| formula | space group | theory | cell volume per atom [A^3/atom] | expt. |
|---|---|---|---|---|
| antifluorite Na₂O | - | r2SCAN+D3 | 14 | volume = 14.25 Å³/atom (diffraction) |
| Li₂Pt₃B | P4₃32, #212 | optB88-vdW | 13 | volume = 12.84 Å³/atom (diffraction) |
| B20 MnSi | - | OFR2 | 11 | volume = 11.82 Å³/atom (diffraction) |
| Cs3Sb2Br9 | P-3m1 | vdW-DF2 | 41 | volume = 37.80 Å³/atom (diffraction) |
| CsYHgSe₃ | Cmcm, #63 | RPBE | 35 | volume = 30.65 Å³/atom (153 K, diffraction) |
| KEuPSe₄ | P2₁/m, #11 | HSEsol | 29 | volume = 29.30 Å³/atom (173 K, diffraction) |
| Zr₂Co | I4/mcm, #140 | r2SCAN+D3 | 18 | volume = 18.62 Å³/atom (diffraction) |
| Pb₂MnO₄ | P-42₁c, #114 | r2SCAN+rVV10 | 15 | volume = 14.98 Å³/atom (diffraction) |
| tetragonal BiOCl | P4/nmm, #129 | vdW-DF3-opt2 | 19 | volume = 18.52 Å³/atom (diffraction) |
| NaB₃O₅ | P2₁/c, #14 | vdW-DF-cx | 11 | volume = 11.12 Å³/atom (diffraction) |
| rocksalt AgBr | Fm-3m, #225 | revPBE | 26 | volume = 24.07 Å³/atom (diffraction) |
| VMoO₅ | P4/n, #85 | AM05 | 15 | volume = 13.30 Å³/atom (diffraction) |
| C54 TiSi₂ | - | PBE+D3 | 14 | volume = 14.14 Å³/atom (diffraction) |
| OsGe₂ | C2/m, #12 | HSEsol | 15 | - |
| NdTe2 | P4/nmm | PBE0 | 31 | volume = 29.30 Å³/atom (diffraction) |
| kesterite Cu₂ZnSnS₄ | - | BLYP | 22 | volume = 20.02 Å³/atom (293 K, diffraction) |
| dimorphite (As4S3) | Pnma | MS2 | 30 | volume = 26.28 Å³/atom (diffraction) |
| Cr₂GaC | P6₃/mmc, #194 | LDA | 10 | - |
| GdFeO3-type BaZrS₃ | - | SCAN | 25 | - |
| zincblende AlP | - | PET-MAD (a learned potential that was trained on r2SCAN), at its own relaxed structure and not DFT's | 21 | - |
| KEuSiS4 | P21 | PBE | 27 | volume = 24.64 Å³/atom (170 K, diffraction) |
| gamma-Si₃N₄ | - | r2SCAN | 8 | Si3N4 (P63/m): volume = 10.39 Å³/atom (200 K, diffraction) |
| MAX-phase Cr₂AlC | - | r2SCAN+D4 | 11 | - |
| CeRu₂Si₂ | I4/mmm, #139 | vdW-DF2 | 19 | volume = 17.15 Å³/atom (diffraction) |